HfRh6Al5 (Cmmm) by GGA-PBEsol -> volume per atom 13.8 Å³/atom
Hf4NbN5 (I4/m) by GGA-PBEsol -> volume per atom 11.2 Å³/atom
Cu₄Ti (I4/m, #87) by GGA-PBEsol -> volume per atom 12.1 Å³/atom
CrMnRh6 (P4/mmm) by GGA-PBEsol -> volume per atom 13.1 Å³/atom
Hf3Ti2NbCoSb2 (Amm2) by HSE12s -> volume per atom 18.9 Å³/atom
Ti₂HfSiC₄ (P3m1, #156) by HSE -> volume per atom 12.9 Å³/atom
CsLiPbSe2 (C2/m) by r2SCAN+rVV10 -> volume per atom 33.7 Å³/atom
V3Rh (Pm-3n) by GGA-PBEsol -> volume per atom 13.1 Å³/atom [experiment: volume 13.54 Å³/atom (diffraction)]
CsAsH (C2/m) by GGA-PBEsol -> volume per atom 27.4 Å³/atom
SrPbBa₂O₄ (Cmmm, #65) by GGA-PBEsol -> volume per atom 18.9 Å³/atom
Mo₈Ta (I4/mmm, #139) by GGA-PBEsol -> volume per atom 15.5 Å³/atom
Ga₂Cu₈ScGd (P4̄m2, #115) by PET-OMat-S (machine-learned potential) -> volume per atom 14.6 Å³/atom
AgCuPt₁₂Zr₂ (I4/mmm, #139) by PET-OMAD-S (machine-learned potential) -> volume per atom 15.3 Å³/atom
Pd2CuSn (Fm-3m) by r²SCAN -> volume per atom 15.4 Å³/atom
Al₂BaO₄ (C2, #5) by r²SCAN -> volume per atom 14.9 Å³/atom [experiment: Al2BaO4 (P6322): volume 14.88 Å³/atom (diffraction)]
NbScO₄ (C2/m, #12) by r²SCAN -> volume per atom 13.7 Å³/atom
AuRh₃Mn₄Sb₄ (P4̄3m, #215) by LAK -> volume per atom 20.7 Å³/atom
Ga₂NbV₂ (P4/mbm, #127) by PET-MAD-S 1.6 (machine-learned potential) -> volume per atom 14.8 Å³/atom
Ga₅InTe₄S₂ (Cm, #8) by rVV10 -> volume per atom 29.3 Å³/atom
GaAgMgCaSe₄ (I4̄, #82) by HSE -> volume per atom 27.9 Å³/atom
Pt₃Co (Pmmm, #47) by MACE-MPA-0 (machine-learned potential) -> volume per atom 14.7 Å³/atom [experiment: Pt3Co (Pm-3m): volume 14.06 Å³/atom (diffraction)]
TiRb₂Sb₂ (Ibam, #72) by GGA-PBEsol -> volume per atom 39.4 Å³/atom
Cd₈O₂Se₅S (P1, #1) by BEEF-vdW -> volume per atom 26.2 Å³/atom
HfZrTi6Mn4 (I4/mmm) by BEEF-vdW -> volume per atom 15.5 Å³/atom
Pb2SeTe (Pmn21) by HSE -> volume per atom 32.4 Å³/atom
ZnCd₂S₂Te (P3m1, #156) by r²SCAN -> volume per atom 26.4 Å³/atom
TaNa₂CsS₄ (I4̄2m, #121) by GGA-PBEsol -> volume per atom 28.7 Å³/atom
Hg₃CdS₂Te₂ (R3m, #160) by GGA-PBEsol -> volume per atom 29.7 Å³/atom
Pd6SnAs (C2/m) by GGA-PBEsol -> volume per atom 15.3 Å³/atom
AlGaBAs₃ (Imm2, #44) by HSE -> volume per atom 19.5 Å³/atom
Ni₁₀V₂AsP (I4/mmm, #139) by r²SCAN -> volume per atom 11.7 Å³/atom
Ga₃NP₂ (Imm2, #44) by PET-OMAD-S (machine-learned potential) -> volume per atom 16.7 Å³/atom